First-principles data

Compound  Space group  System  measured  Theory  Remark  Result
Y$_{2}$IrNi$_{3}$  #166  -  -  HISS  -  DOS within ~0.2 eV of E$_{F}$ 0.561 states/eV per atom
Ta$_{3}$V  #10  -  -  r2SCAN  -  average volume per atom 17.0 Å³ per atom
Cs2AuF  R-3m  -  -  PBEsol  without LO-TO splitting  highest phonon wavenumber at q = 0 (without LO–TO splitting) 145 cm-1
LaSeO$_{3}$F  #2  -4.5% uniaxial strain along [001], other dimensions held  -  PBEsol  without LO-TO splitting  highest phonon wavenumber at q = 0 (without LO–TO splitting) 843 cm-1
InAlP$_{2}$  #115  +1.5% biaxial strain in the (100) plane  -  PBEsol  doubtful  static dielectric constant ε$_{0}$ 12.3
TiRhNiCu  Pmmm  on the lattice of HfRhNiCu  -  PBEsol  without LO-TO splitting  highest phonon wavenumber at q = 0 (without LO–TO splitting) 221 cm-1
AuAg  P-6m2  -  -  r²SCAN+rVV10  -  DOS within ~0.2 eV of E$_{F}$ 0.229 states/eV per atom; average v$_{F}$ 12.68 10⁵ m/s
W$_{2}$Mo$_{3}$N$_{5}$  #187  -  -  PBEsol  without LO-TO splitting  highest phonon wavenumber at q = 0 (without LO–TO splitting) 497 cm-1
Fr$_{4}$ZnSb$_{2}$  #166  -  -  r2SCAN  -  average volume per atom 55.7 Å³ per atom
Ga2Al2P3Bi  P3m1  -  -  PET-OMAD-S (machine-learned potential)  -  lowest zone-center optical phonon frequency (negative if imaginary) 36.94 cm-1
In$_{2}$Ga$_{2}$AsP$_{3}$  #156  -  -  HSE06  -  formation energy from the elements -0.36 eV per atom
LiMn$_{2}$GaO$_{4}$  #121  -  -  BLYP  not the ground state  largest local magnetic moment (spin contribution) 4.487 μ_B
Sc$_{3}$VO$_{4}$Br$_{4}$  #42  at 6 GPa  -  r²SCAN+D3(BJ)-ATM  -  average volume per atom 17.6 Å³ per atom
Ba$_{2}$CoAuN  #123  -  -  r²SCAN+rVV10  -  average volume per atom 23.0 Å³ per atom
Ti$_{3}$VC$_{2}$Si$_{2}$  #156  -  -  PBEsol  doubtful  e-ph coupling constant 0.508
Pt$_{2}$Pd$_{2}$Zn  #71  -  -  r²SCAN-L  -  DOS within ~0.2 eV of E$_{F}$ 1.006 states/eV per atom
Ba$_{2}$AgAuO$_{4}$  #12  -  -  PBEsol  -  lowest zone-center optical phonon frequency (negative if imaginary) 42.28 cm-1
Ag$_{2}$InGaSeTe$_{3}$  #1  -  -  MACE-MPA-0 (machine-learned potential)  -  lowest zone-center optical phonon frequency (negative if imaginary) 30.05 cm-1
In$_{3}$Al$_{2}$AsN$_{2}$P$_{2}$  #8  -  -  HSE06  -  average volume per atom 19.1 Å³ per atom
B1 ScSe  -  +1.5% biaxial strain in the (110) plane, other dimensions held  -  LDA  -  lowest zone-center optical phonon frequency (negative if imaginary) 234.2 cm-1
CaLaMg$_{4}$  #71  -  -  vdW-DF-C09  -  DOS within ~0.2 eV of E$_{F}$ 0.919 states/eV per atom
MnSTe  F-43m  -  -  r2SCAN  -  ρ 6.147 g/cm^3; ⟨d$_{NN}$⟩ 2.355 Å; a-axis lattice constant 9.752 Å; mean bond length between the Mn site and its 3 nearest neighbours 2.176 Å
YSc$_{2}$AlN$_{4}$  #65  +3.6% biaxial strain in the (010) plane, other dimensions held  -  HSE06  -  calculated minimum direct band gap 1.365 eV
RbCsBr$_{2}$  #166  -  -  BEEF-vdW  -  formation energy from the elements -1.99 eV per atom
α-CO  P213  at 1.5 GPa  CO (P213) at ambient pressure: highest zone-centre phonon 2139 cm⁻¹ (Raman scattering)  rVV10  without LO-TO splitting  highest phonon wavenumber at q = 0 (without LO–TO splitting) 2109 cm-1
Be$_{3}$Zn$_{2}$Se$_{5}$  #160  -  -  PBEsol  -  orientationally averaged effective hole mass (harmonic average) 0.387 m₀
KHSe  #160  -  -  r2SCAN  -  m$_{e}$* 0.35 m₀
Ca$_{2}$NCl  #194  -  -  HSE06  -  calculated band gap E$_{g}$ 3.61 eV
TlPO4  Cmcm  -  -  PET-OMAD-S (machine-learned potential)  -  lowest zone-center optical phonon frequency (negative if imaginary) -46.89 cm-1
FePd$_{2}$Cu  #123  -0.75% uniaxial strain along [001]  -  HISS  doubtful: it relaxed to a cell whose proportions differ from the given one's by over 8%  average volume per atom 14.3 Å³ per atom
Mg2Os2P  P4/mbm  -  -  LDA  -  DOS within ~0.2 eV of E$_{F}$ 0.246 states/eV per atom
Te$_{2}$AsPCl$_{2}$  #6  -  -  rVV10  -  maximum phonon frequency at Γ (simulation cell) 295.8 cm-1; enthalpy of mixing ΔH$_{mix}$ from the P3m1 end members TeAsCl and TePCl -2.606 meV/atom